Compound; Space group; System; Functional; Remark; Result; observed
Ba4Sb3; I-43d; -; r²SCAN+rVV10; -; net magnetization 0.00 Bohr magnetons per atom; -
TaPt3; P21/m; (001) surface; r2SCAN; -; surface energy per unit area 2.02 J m⁻²; -
AlNi6Co; Fm-3m; -; r2SCAN; -; formation enthalpy -0.20 eV per atom; -
CoCu3Al4; P4/mmm; (001) surface; r2SCAN; -; surface energy per unit area 1.44 J m⁻²; -
rock-salt cesium iodide; -; -; r²SCAN+rVV10; -; volume per atom 56.5 Å^3/atom; CsI (Pm-3m): volume 47.62 Å³/atom (diffraction)
CuBaBr3; P21/c; -; r²SCAN+rVV10; -; formation enthalpy -1.65 eV per atom; -
MgMnF6; R-3; -; r²SCAN+U; -; "ρ_calc 3.43 g/cm3; energy relative to competing phases -85 meV per atom"; density 3.39 g/cm³ (LiSbF6 type, X-ray density)
Ag2GeSeS2; Cmc21; -; r²SCAN+rVV10; -; "ρ_calc 5.17 g/cm3; energy relative to competing phases 19 meV per atom; cohesive energy 3.47 eV per atom"; -
SnZrO3; R-3; zinc interstitial; the study of a defect in HSE06 (with r²SCAN+rVV10's lattice and size correction); -; "donor level below the CBM (HSE06) 1.64 eV; HSE06 defect acceptor level above the VBM 2.05 eV; min(ET − EV, EC − ET) for the deepest defect level in HSE06 1.35 eV"; -
InY3N2; P63/mmc; -; r²SCAN+rVV10; -; net magnetization 0.00 Bohr magnetons per atom; -
FeVSi; P-62m; (140) face; r2SCAN; -; work function 4.44 eV; -
GaSc7Ag8Ba16O32; I4/mmm; (114) face; r2SCAN; -; surface energy per unit area 0.97 J m⁻²; -
IrAgF6; R-3; -; HSE06; -; theoretical Eg^dir 1.39 eV; -
Mg2SnSe4; Pnma; neutral Se vacancy, Se-rich; r²SCAN+rVV10; -; defect formation enthalpy ΔHf 1.48 eV; -
AlMn6Ge; C2/m; -; r²SCAN+rVV10; -; "ρ_calc 6.90 g/cm3; energy relative to competing phases -15 meV per atom; cohesive energy 3.77 eV per atom; Fermi-level density of states 0.46 per eV per atom"; -
Hg2CaTe3; Cc; -; r²SCAN+rVV10; -; "ρ_calc 6.06 g/cm3; energy relative to competing phases 147 meV per atom; cohesive energy 2.45 eV per atom"; -
IrNiMg; Imma; -; r²SCAN+rVV10; -; "shear modulus of elasticity 79 GPa; E 207 GPa"; -
Pt2Ge; I4/mmm; -; r2SCAN; -; "shear modulus of elasticity 56 GPa; E 154 GPa"; -
Sb8Se3S9; P-1; (001) surface; HSE06, as a correction to r²SCAN+rVV10; -; "ionization energy I from DFT-HSE06 5.52 eV; HSE06 electron affinity 3.89 eV"; -
alpha-silicon nitride; -; (10-11) face; r2SCAN; may be polar; surface energy per unit area 3.01 J m⁻²; Si3N4 (phase not stated): mean surface energy 1.8 J/m² (clean powder surface)
Al2SbAs; I-42d; -; r²SCAN+rVV10; -; "ρ_calc 4.04 g/cm3; energy relative to competing phases 18 meV per atom; cohesive energy 3.74 eV per atom"; -
Nb6CsTe8; P-3; -; r²SCAN+rVV10; -; "ρ_calc 7.48 g/cm3; energy relative to competing phases 9 meV per atom; cohesive energy 4.74 eV per atom; Fermi-level density of states 0.24 per eV per atom"; -
BaIn4; I4/mmm; -; r2SCAN; -; theoretical band gap Eg 0.00 eV; -
BaLi2Se2; I4/mmm; -; HSE06 with spin-orbit coupling; -; theoretical band gap Eg 2.51 eV; -